{"compound": "rhombohedral Ag2In2SnSb", "space_group": "R3m", "method": "r2SCAN", "volumetric mass density [g cm⁻³]": 7.566, "mean NN distance [Å]": 2.880, "cell length a [Å]": 4.601, "unit-cell parameter c [Å]": 24.63, "avg. NN distance at the Ag site (8 neighbors) [Å]": 2.911}
{"compound": "cubic PuMg2", "space_group": "Fd-3m", "method": "LDA", "total magnetic moment per atom [μB per atom]": 2.00}
{"compound": "hexagonal chromous sulfide", "space_group": "P6_3/mmc", "method": "PBEsol", "remark": "not the ground state", "longitudinal wave speed c_L in a polycrystal [km/s]": 6.097, "isotropic aggregate V_S [km/s]": 3.819, "Debye temperature from elastic constants [K]": 527.1}
{"compound": "hexagonal Hf2InP", "space_group": "P6_3/mmc", "system": "+0.75% biaxial strain in the (0001) plane", "method": "r2SCAN", "electronic density of states near the Fermi level (within about 0.2 eV) [states/eV per atom]": 0.287, "energy relative to the unstrained structure [meV atom⁻¹]": 1.165, "direction-averaged in-plane stress σ_ip (positive for tension) [GPa]": 1.222}
{"compound": "GeSn3S7Te", "space_group": "P3m1", "method": "SOGGA", "theoretical VBM–CBM gap [eV]": 0.00}
{"compound": "Cd2InTaO6", "space_group": "R3", "method": "HISS", "CBM effective mass [m_0]": 0.35}
{"compound": "orthorhombic Cs3TaO4", "space_group": "Imm2", "method": "HSE06", "cell length a [Å]": 6.679, "b [Å]": 9.175, "unit-cell parameter c [Å]": 7.087, "volumetric mass density [g cm⁻³]": 4.922, "mean NN distance [Å]": 2.217}
{"compound": "double perovskite Ba2ScNbO6", "method": "MGGAC", "remark": "doubtful", "CBM effective mass [m_0]": 0.67}
{"compound": "orthorhombic C8H10", "space_group": "Pbca", "system": "-4.5% biaxial strain in the (100) plane, other dimensions held", "method": "HSEsol", "theoretical VBM–CBM gap [eV]": 6.75}
{"compound": "CuO", "space_group": "Cmce", "system": "-0.5% uniaxial strain along [100]", "method": "PBEsol", "volume per atom [Å³ per atom]": 10.1, "experimental value": "unstrained CuO (C2/c): volume = 9.85 Å³/atom (diffraction)"}
{"compound": "trigonal SrBi2O6", "space_group": "P-31m", "system": "+3% uniaxial strain along [11-20]", "method": "evGW0@PBEsol", "theoretical VBM–CBM gap [eV]": 2.68, "experimental value": "unstrained SrBi2O6 (P-31m): optical gap = 1.93 eV (diffuse reflectance)"}
{"compound": "hexagonal ZrSiC2", "space_group": "P6_3mc", "method": "SCAN", "CBM effective mass [m_0]": 0.25}
{"compound": "triclinic C4H5N3O2", "space_group": "P1", "system": "at 2 GPa", "method": "rVV10", "remark": "doubtful: it relaxed to a cell whose proportions differ from the given one's by over 8%", "volume per atom [Å³ per atom]": 8.4, "experimental value": "C4H5N3O2 (P1) at ambient pressure: volume = 9.69 Å³/atom (105 K, diffraction)"}
{"compound": "Heusler NbRu2Al", "method": "PBEsol+DMFT", "largest long-lived d-shell local moment in the paramagnetic state [μ_B]": 0.043, "maximum instantaneous local moment of a d shell [μ_B]": 1.649}
{"compound": "AuCu2GaS4", "space_group": "I-42m", "system": "+2% biaxial strain in the (001) plane", "method": "PBEsol+DMFT", "theoretical VBM–CBM gap [eV]": 0.00}
{"compound": "cubic manganese aluminum", "space_group": "Pm-3m", "system": "+1.6% biaxial strain in the (001) plane", "method": "LDA", "electronic density of states near the Fermi level (within about 0.2 eV) [states/eV per atom]": 0.993, "mean magnitude of the group velocity on the Fermi surface [10⁵ m/s]": 2.910, "spin polarisation near the Fermi level [%]": -80.49, "maximum spin magnetic moment on a single atom [μ_B]": 1.678, "energy relative to the unstrained structure [meV atom⁻¹]": -0.413, "direction-averaged in-plane stress σ_ip (positive for tension) [GPa]": 0.617, "experimental value": "unstrained MnAl (τ, P4/mmm): ordered moment = 1.94 μB (for Mn)"}
{"compound": "trigonal Hg3Zn3SSe5", "space_group": "P3m1", "system": "+2.4% biaxial strain in the (0001) plane", "method": "PBEsol", "energy relative to the unstrained structure [meV atom⁻¹]": 7.577, "direction-averaged in-plane stress σ_ip (positive for tension) [GPa]": 2.151}
{"compound": "rhombohedral TaNb2Co8Al", "space_group": "R3m", "method": "PBEsol", "cell length a [Å]": 4.665, "unit-cell parameter c [Å]": 22.87, "volumetric mass density [g cm⁻³]": 10.00, "mean NN distance [Å]": 2.441, "minimum first-shell distance around Al [Å]": 2.698, "maximum first-shell bond length around aluminum [Å]": 2.840}
{"compound": "orthorhombic TaTiIr10", "space_group": "Pmmm", "system": "+2% biaxial strain in the (001) plane", "method": "r2SCAN", "volume per atom [Å³ per atom]": 14.9}
{"compound": "cubic ordered Sc0.75In0.25N", "space_group": "Pm-3m", "method": "LAK", "theoretical VBM–CBM gap [eV]": 1.08}
{"compound": "trigonal ZrTa3Si2C6", "space_group": "P3m1", "method": "r2SCAN", "volumetric mass density [g cm⁻³]": 7.955, "mean NN distance [Å]": 1.992, "cell length a [Å]": 3.318, "unit-cell parameter c [Å]": 16.68, "avg. NN distance at the Zr site (4 neighbors) [Å]": 2.160}
{"compound": "tetragonal LiFePb2O6", "space_group": "I4/m", "method": "PBEsol", "formation energy [eV/atom]": -1.21}
{"compound": "monoclinic Ni4Sn3Sb", "space_group": "Cm", "method": "r2SCAN", "electronic density of states near the Fermi level (within about 0.4 eV) [states/eV per atom]": 0.451, "energy relative to the ordered Pmm2 structure [meV atom⁻¹]": -1.832}
{"compound": "hexagonal KSnP", "space_group": "P6_3mc", "method": "PET-MAD-S 1.6 (machine-learned potential)", "formation energy [eV/atom]": -0.47}